Calculated properties

At the GW (G0W0 from PBE) level, ordered W₀.₅Mo₀.₅S₂ [P-6m2] shows a theoretical energy gap of 1.27 eV. In the lab, W0.5Mo0.5S2 (alloy, P63/mmc) shows a band gap of 1.4 eV (photoluminescence at ambient conditions).